DFT results

Within rVV10, C4H4TlI3N2 (space group P-1, no. 2) (ε_[010] = -1.5%, uniaxial) is found to have a volume of 20.0 Å³ per atom.
Within r2SCAN meta-GGA, Sc2SiO5 (space group Pnma) is found to have a volume of 12.8 Å³ per atom.
SrTi2HfO6 (space group P-6m2) was studied in r2SCAN meta-GGA, where its volume equals 13.5 Å³ per atom.
LiVPtHg (space group F-43m, no. 216) was studied in r2SCAN meta-GGA, where its volume equals 15.1 Å³ per atom.
Hf3Te (space group I-4, no. 82) was studied in HSE06 hybrid DFT, where its volume equals 22.1 Å³ per atom.
Within DFT (PBEsol), Li2Ge2S3 (space group C2/m, no. 12) is found to have a volume of 20.1 Å³ per atom.
BC8 silicon (ε_[110] = +1.5%, uniaxial) was studied in GFN1-xTB (tight binding), where its volume equals 20.3 Å³ per atom. Measurements on unstrained Si (Ia-3) find a volume of 18.26 Å³/atom (diffraction).
Within r2SCAN meta-GGA, ordered W0.6Mo0.4N (space group Cm, no. 8) is found to have a volume of 10.2 Å³ per atom.
Within PET-OMat-S (machine-learned potential), TiPdAl (space group P63/mmc) is found to have a volume of 15.5 Å³ per atom.
Ba3NiO4 (space group R-3c, no. 167) was studied in rigid-ion Morse (force field), where its volume equals 18.9 Å³ per atom.
La3RuSn (space group Pm-3m, no. 221) was studied in optPBE-vdW, where its volume equals 32.8 Å³ per atom.
LiH3O2 (space group C2/m, no. 12) (biaxially strained by -1.5% in the (001) plane) was studied in r2SCAN+D3(BJ), where its volume equals 7.0 Å³ per atom. Experiment gives unstrained LiH3O2 (C2/m) a volume of 7.59 Å³/atom (diffraction).
NbCu7 (space group Fm-3m) was studied in PET-OMat-S (machine-learned potential), where its volume equals 13.0 Å³ per atom.
Within PET-OMAD-S (machine-learned potential), Pd5Zn (space group P4/mmm, no. 123) is found to have a volume of 14.3 Å³ per atom.
Within DFT (PBEsol), CdSn4Se5 (space group I4/m, no. 87) (under 4.5 GPa) is found to have a volume of 23.9 Å³ per atom.
scheelite-type LuVO4 (space group I41/a) (+3% uniaxial strain along [110]) was studied in r2SCAN meta-GGA, where its volume equals 11.5 Å³ per atom. Measurements on unstrained LuVO4 (I41/amd) find a volume of 12.80 Å³/atom (298 K, diffraction).